At the PET-MAD-S 1.6 (machine-learned potential) level, stannite Cu₂HgSnTe₄ ((001)-plane biaxial strain: +2.25%) shows a volume per atom of 30.8 Å3/atom. According to DFT-r2SCAN, ZnTe (uniaxial strain ε = +1.2% along [110]) has a volume per atom of 28.7 Å3/atom. As measured, unstrained ZnTe (F-43m) has a volume of 28.22 Å³/atom (diffraction). According to DFT-PBEsol, TiIrGe [F-43m] has a volume per atom of 17.1 Å3/atom. According to EAM (force field), MoCuAl<sub>4</sub> [I4/mmm] has a volume per atom of 20.0 Å3/atom. At the DFT-PBEsol level, CsAlBiH [P3m1] shows a volume per atom of 29.4 Å3/atom. At the DFT-r2SCAN level, In4N3P [Pm] shows a volume per atom of 17.8 Å3/atom. At the HISS level, FePtNi<sub>10</sub> [C2/m] shows a volume per atom of 11.8 Å3/atom. At the DFT-HSE06 level, Li<sub>2</sub>Nb<sub>2</sub>Se<sub>3</sub>Te [P3m1] shows a volume per atom of 19.0 Å3/atom. According to MEAM (force field), α-Ti [P63/mmc] has a volume per atom of 17.6 Å3/atom. Experiment gives it a volume of 17.66 Å³/atom (diffraction). According to DFT-r2SCAN, PdInSb [P3m1] has a volume per atom of 22.3 Å3/atom. At the GAM level, MgHfN2 [R-3m] shows a volume per atom of 11.4 Å3/atom. According to DFT-PBEsol, RbCsAg2Te2 [C2/m] has a volume per atom of 34.6 Å3/atom. According to HISS, Na<sub>2</sub>InGaTe<sub>4</sub> [I-42m] has a volume per atom of 35.8 Å3/atom. According to vdW-DF-C09, PbCO<sub>2</sub>Cl [C2/m] (+2% equibiaxial strain in (010)) has a volume per atom of 16.5 Å3/atom. According to rev-vdW-DF2, Hf2S [P63/mmc] has a volume per atom of 19.2 Å3/atom. At the DFT-PBEsol level, Mg5S4Te [I-4m2] shows a volume per atom of 24.4 Å3/atom. According to r²SCAN+SOC, AgCu<sub>2</sub>Al<sub>4</sub> [Cmmm] has a volume per atom of 15.2 Å3/atom. At the r²SCAN+D3(BJ) level, La<sub>2</sub>RhPd [Amm2] shows a volume per atom of 24.0 Å3/atom. According to SevenNet-0 (machine-learned potential), Zr<sub>2</sub>TiNbN<sub>4</sub> [I4/mmm] has a volume per atom of 11.4 Å3/atom. According to DFT-PBEsol, NaYSeTe [I2<sub>1</sub>2<sub>1</sub>2<sub>1</sub>] (+0.8% equibiaxial strain in (001)) has a volume per atom of 31.5 Å3/atom. At the DFT-PBEsol level, PdSn [P63/mmc] shows a volume per atom of 19.7 Å3/atom. As measured, PdSn (Pnma) has a volume of 18.74 Å³/atom (diffraction). According to PET-MAD-S 1.6 (machine-learned potential), MgZnO2 [P63mc] has a volume per atom of 11.8 Å3/atom. According to DFT-r2SCAN, SiC [Imm2] (at 4 GPa) has a volume per atom of 11.1 Å3/atom. As measured, SiC (R3m) at ambient pressure has a volume of 10.36 Å³/atom (diffraction). According to WC, Ba<sub>2</sub>ScBiO<sub>6</sub> [R-3] has a volume per atom of 14.8 Å3/atom.